orthorhombic AlB3N4 [Imm2, #44] by GFN1-xTB (tight binding) (remark: doubtful: it relaxed to a cell whose proportions differ from the given one's by over 8%) => mean electron mass 1.22 m_e
HfVN2 [P-6] by GGA-PBEsol => energy of formation -1.39 eV/atom
CuF2, sheet, -1.2% biaxial strain in its plane by rSCAN => electron affinity 6.47 eV
monoclinic ScAl5N6 [C2/m, #12], under uniaxial strain of -2% in the [010] direction by HSE => calculated band gap 3.90 eV
trigonal ordered Ge0.25Si0.75 [P3m1, #156], under biaxial strain of +2.4% in the (0001) plane, other dimensions fixed by GGA-PBE => lowest optical phonon at the zone centre (negative if imaginary) 88.89 cm⁻¹
MgGeN2 [P3m1], -1.5% biaxial strain in the (0001) plane by PBE0 => calculated band gap 2.24 eV; vs experiment: MgGeN2 (Pna21): band gap 4.28 eV (film, optical transmittance)
trigonal Ce2ScLuO6 [P3m1, #156] by GGA-PBE => energy of formation -3.32 eV/atom
trigonal WMo3S7Se [P3m1, #156], uniaxial ε_[1-100] = -4.5%, ε⊥ = 0 by PBE+D3(BJ) => mean distance to the nearest neighbour 2.379 Å, shortest distance from S to its first shell of neighbours 2.361 Å, longest distance from S to its first shell of neighbours 2.405 Å
Pu2C3-type lanthanum sesquicarbide, -0.8% biaxial strain parallel to (001) by r²SCAN => density of states within about 0.4 eV of the Fermi level 0.622 states/eV per atom
tetragonal Pb2ZnO3 [P4mm, #99] by rev-vdW-DF2 => volume 17.9 Å³/atom
monoclinic ordered WS0.25Te1.75 [Cm, #8] by HSE06@PBE => calculated smallest direct gap 1.181 eV
delafossite silver indium oxide, -1% biaxial strain parallel to (0001) by GGA-PBEsol => strain normal to the (0001) plane 0.583 %
fluorite-type platinum dialuminide [Fm-3m, #225] by GGA-PBEsol => lattice constant a 5.905 Å, density 8.036 g/cm³, mean distance to the nearest neighbour 2.557 Å; vs experiment: a = 5.923 Å (polycrystal, XRD), density 7.963 g/cm³ (X-ray)
tetragonal Ca2BiTaO6 [I4/m, #87] by GGA-PBEsol => calculated band gap 2.39 eV
tetragonal SnOS [P4/nmm, #129] by PBEsol+U => density of states within about 0.2 eV of the Fermi level 0.445 states/eV per atom
cubic NaBiHf2O6 [Fm-3m, #225] by GGA-PBEsol => energy of formation -2.56 eV/atom
Mg3H4O5 [P-3m1], +0.8% uniaxial strain along [1-100] by MACE-MPA-0+D3(BJ) (machine-learned potential) => energy relative to the unstrained cell 0.303 meV/atom, uniaxial stress, positive in tension 1.452 GPa
HfTaSi8C10 [Cm] by PET-OMat-S (machine-learned potential) => bulk modulus 193 GPa
rock-salt indium(III) phosphide [Fm-3m, #225] by GGA-PBE (remark: without LO-TO splitting) => top optical phonon 144 cm-1; vs experiment: InP (zinc blende (B3), F-43m): highest zone-centre phonon 306.9 cm⁻¹ (confocal micro-Raman)
monoclinic LaLuTa2O8 [C2, #5] by GGA-PBE => volume 13.0 Å³/atom
monoclinic Pb2Sn2S3Se [Cm, #8] by HSE06@PBE (remark: doubtful: the step to a band edge, which was taken from another method's bands, may not hold here) => calculated band gap 0.00 eV
orthorhombic ordered AlSb0.75As0.25 [Amm2, #38], +0.8% biaxial strain parallel to (001) by PBE+D3 => energy relative to the unstrained cell 0.980 meV/atom, mean in-plane stress, positive in tension 0.680 GPa
rhombohedral Pb5SSe2Te2 [R3m, #160] by HSE => calculated smallest direct gap 0.840 eV
monoclinic ordered Sc0.875Al0.125N [C2/m, #12] by MACE-MPA-0 (machine-learned potential) => lowest optical phonon at the zone centre (negative if imaginary) 151.5 cm⁻¹